{"formula": "ZrCu5Sb", "sg": "P4/nmm", "case": "interstitial H atom", "xc": "r²SCAN", "binding energy of one added H atom [eV]": 0.02, "volume that one added H atom takes up [Å³]": 1.7, "change of the cell's net moment with one H atom added [μB]": 0.00}
{"formula": "rhombohedral CaUO4 (01-12)", "xc": "r²SCAN", "surface energy [J/m²]": 0.73}
{"formula": "Sc2O2S", "sg": "P63/mmc", "xc": "r²SCAN", "formation energy [eV per atom]": -3.34, "observed": "formation enthalpy -1828 kJ/mol, or -3.789 eV/atom (hexagonal, 298 K)"}
{"formula": "AlSb on GaSb at +0.9% strain, cation first", "xc": "Our DFT code (r²SCAN)", "remark": "positive if it keeps its carrier in the second material", "valence band offset [eV]": 0.391, "conduction band offset [eV]": 0.727}
{"formula": "H in Cu (c_Ti = 500 ppm, T = 155 °C)", "xc": "PBE with harmonic transition-state theory and trapping", "log10 of the apparent D in m²/s": -10.67}
{"formula": "monoclinic GaAlO3", "sg": "C2/m", "xc": "G0W0 with the Bethe-Salpeter equation (from r²SCAN)", "remark": "estimated for the indirect exciton, with the direct one at 5.93 eV", "computed optical gap by G0W0 and the Bethe-Salpeter equation [eV]": 5.80, "observed": "GaAlO3 (alloy, R-3c): band gap 6.45 eV (film, XPS energy-loss onset)"}
{"formula": "vacancy-ordered double perovskite K2SnBr6", "sg": "Fm-3m", "xc": "r²SCAN+rVV10", "density [g/cm³]": 3.89, "cohesive energy [eV/atom]": 2.92, "observed": "K2SnBr6 (phase not stated): density 3.783 g/cm³"}
{"formula": "Pa3Np", "sg": "Pm-3m", "xc": "GGA-PBE", "magnetic moment [μB per atom]": 0.00}
{"formula": "strained W (glide −0.6%, normal +1%)", "xc": "VASP (PBE) with frozen cores", "remark": "counted from the easy core", "energy of the hard core [meV per b]": 145}
{"formula": "Eu2SF2", "sg": "P-3m1", "xc": "r²SCAN", "volume [Å³ per atom]": 20.0}
{"formula": "LaPaO4", "sg": "I41/amd", "xc": "r²SCAN", "density [g/cm³]": 8.56, "energy above competing phases [meV/atom]": 36, "cohesive energy [eV/atom]": 7.56}
{"formula": "YO(NO3)", "sg": "Pcca", "xc": "r²SCAN+rVV10", "density [g/cm³]": 4.06, "energy above competing phases [meV/atom]": -24, "cohesive energy [eV/atom]": 5.32}
{"formula": "niobium-doped WSe2 with a dopant concentration of 10^20.7 cm⁻³, grown at 1100 °C with anion share 0.6 and a hydrogen partial pressure of 10^0 bar", "xc": "HSE06 defect energies in mass action", "log10 of the holes per cm³": 20.69, "log10 of the solubility per cm³": 21.05, "supersaturation [eV]": -0.232}
{"formula": "B8 MgTe", "xc": "HSE06", "computed least direct gap [eV]": 2.80, "observed": "MgTe (F-43m): band gap 3.6 eV"}
{"formula": "MnFeCo4Ge2", "sg": "Amm2", "xc": "r²SCAN", "density [g/cm³]": 8.78, "energy above competing phases [meV/atom]": 50, "cohesive energy [eV/atom]": 4.51, "states at Fermi level [per eV per atom]": 0.18}
{"formula": "Tl2SrTa2O7", "sg": "I4/mmm", "xc": "r²SCAN", "magnetic moment [μB per atom]": 0.00}